DFT results

## YAlGa [P-6m2]
GAM results
remark: doubtful: it relaxed to a cell whose proportions differ from the given one's by over 8%
formation energy from the elements: -0.5 eV atom⁻¹

## V<sub>3</sub>CrW<sub>2</sub> [Amm2]
SevenNet-0 (machine-learned potential) results
largest normal-mode wavenumber at the simulation cell's Brillouin-zone center: 208.2 cm^-1
formation energy referenced to the I4/mmm phases of V<sub>2</sub>W and Cr<sub>2</sub>W: -18.00 meV per atom

## Cd<sub>2</sub>VO<sub>4</sub> [C2/m]
DFT-HSE06 results
mean nearest-neighbour (NN) distance of cadmium for a coordination number of 5: 2.266 Å

## TiGa [Cmcm]
WC results
calculated VBM–CBM gap: 0.0 eV

## Y<sub>2</sub>ZnAl [Immm]
SG4 results
density of states within about 0.4 eV of the Fermi energy: 0.635 states/eV per atom

## Sc<sub>2</sub>ZnO<sub>4</sub> [R3m]
SOGGA11 results
frequency of the lowest Γ-point optical mode (negative values denote imaginary frequencies): 81.63 cm^-1

## Sc<sub>4</sub>GaAs<sub>5</sub> [Imm2]
DFT-HSE06 results
remark: doubtful: it includes the strain energy of another functional's geometry
formation energy from the elements: -0.9 eV atom⁻¹

## Hf<sub>3</sub>AgGa<sub>2</sub> [P4/mmm]
DFT-r2SCAN results
crystal density: 11.79 g cm⁻³
mean NN distance: 2.916 Å
a: 3.009 Å
cell parameter along the c axis: 12.18 Å
average distance from the Hf site to its first coordination shell: 3.085 Å

## AlB2P2As [Imm2]
mTASK results
remark: doubtful
average electron effective mass: 0.32 m₀

## GaBNP [Pmc2<sub>1</sub>], -2.4% strain applied along the [100] axis
evGW0@r²SCAN results
calculated VBM–CBM gap: 1.4 eV

## RuCu<sub>2</sub>Al [F-43m]
PET-OMat-S (machine-learned potential) results
frequency of the lowest Γ-point optical mode (negative values denote imaginary frequencies): 166.5 cm^-1

## Cs<sub>2</sub>K<sub>2</sub>H<sub>3</sub>Br [Pmmm]
PET-MAD-S 1.6 (machine-learned potential) results
G<sub>VRH</sub>: 7.37 GPa
VRH-averaged elastic modulus E: 18.38 GPa
largest normal-mode wavenumber at the simulation cell's Brillouin-zone center: 660.8 cm^-1
ν<sub>VRH</sub>: 0.247
v<sub>L</sub> (polycrystal): 2.876 km s⁻¹
transverse sound velocity v<sub>t</sub> of the polycrystalline aggregate: 1.668 km s⁻¹

## Cs<sub>3</sub>RbSe<sub>2</sub> [P-4m2], at 0.5 GPa
DFT-r2SCAN results
static dielectric constant κ: 6

## LaAuPd<sub>2</sub> [R3m]
DFT-PBEsol results
frequency of the lowest Γ-point optical mode (negative values denote imaginary frequencies): 33.62 cm^-1

## CdMgZnSSe<sub>2</sub> [Cc], +1.5% axial strain along [010] at fixed cross-section
DFT-r2SCAN results
static dielectric constant κ: 9

## MgHg6Se5Te2 [R3m], -0.8% biaxial strain in the (0001) plane
DFT-HSE06 results
calculated VBM–CBM gap: 0.0 eV

## LaYInCd [F-43m]
MS2 results
calculated VBM–CBM gap: 0.0 eV

## B<sub>4</sub>PAsSb<sub>2</sub> [R3m]
r²SCAN0 results
calculated E<sub>g</sub>^dir: 2.822 eV

## LaNiO<sub>2</sub> [P4/mmm], under biaxial strain of -0.8% in the (001) plane
LDA+U results
remark: doubtful
cell volume per atom: 12 Å³ per atom

## CrAu<sub>3</sub> [Pm-3m]
DFT-HSE06 results
remark: not the ground state
formation energy from the elements: -0.1 eV atom⁻¹

## MnRu2Sn [R-3m], on the lattice of MnRu2Ga
DFT-HSE06 results
net magnetic moment μ: 0.0 μB per atom

## SnPbSi [P-3m1], lattice fixed to that of SnGeSi
HSEsol+SOC results
density of states within about 0.2 eV of the Fermi energy: 0.250 states/eV per atom

## Na<sub>3</sub>ClBr<sub>2</sub> [P-3m1]
DFT-r2SCAN results
formation energy from the elements: -2.0 eV atom⁻¹

## Na<sub>2</sub>H<sub>2</sub>ClF<sub>3</sub> [Pm], under biaxial strain of +1.5% in the (001) plane
MACE-MPA-0 (machine-learned potential) results
remark: without LO-TO splitting
highest phonon wavenumber at q = 0 (without LO–TO splitting): 1694 cm^-1

## Sc<sub>2</sub>Au<sub>3</sub>In<sub>2</sub> [R-3m]
DFT-r2SCAN results
crystal density: 10.18 g cm⁻³
mean NN distance: 2.847 Å
a: 4.660 Å
cell parameter along the c axis: 23.69 Å
average distance from the Au site to its first coordination shell: 3.039 Å

## YInS<sub>2</sub> [R-3m]
SOGGA results
frequency of the lowest Γ-point optical mode (negative values denote imaginary frequencies): 51.41 cm^-1

## AcSBr [P4/nmm], -1.2% strain applied along the [001] axis
r²SCAN+SOC results
energy relative to the unstrained structure: 1.133 meV per atom
σ (uniaxial, tension positive): -0.946 GPa

## silicon carbide [I2<sub>1</sub>2<sub>1</sub>2<sub>1</sub>], at 10 GPa
DFT-PBEsol results
remark: without LO-TO splitting
highest phonon wavenumber at q = 0 (without LO–TO splitting): 934 cm^-1
lab value: SiC (3-layer polytype, F-43m) at ambient pressure: highest zone-centre phonon 795 cm⁻¹ (Raman)

## KNaLiVTe<sub>4</sub> [I-4]
DFT-r2SCAN results
formation energy from the elements: -0.8 eV atom⁻¹

## Cu<sub>2</sub>AlBS<sub>4</sub> [I-4], +1.6% biaxial strain parallel to (001), zero out-of-plane strain
DFT-PBEsol results
energy relative to the unstrained structure: 5.577 meV per atom
mean in-plane stress (negative in compression): 3.400 GPa

## BaPbTe<sub>2</sub> [R-3m]
DFT (LDA) results
elastic stiffness constant C<sub>13</sub>: 34.39 GPa
elastic stiffness constant C<sub>33</sub>: 59.40 GPa
elastic stiffness constant C<sub>44</sub>: 36.97 GPa
ν<sub>VRH</sub>: 0.280
v<sub>L</sub> (polycrystal): 3.186 km s⁻¹
transverse sound velocity v<sub>t</sub> of the polycrystalline aggregate: 1.761 km s⁻¹

## Sc<sub>2</sub>PdAu [Fm-3m]
DFT-PBEsol results
cell volume per atom: 18 Å³ per atom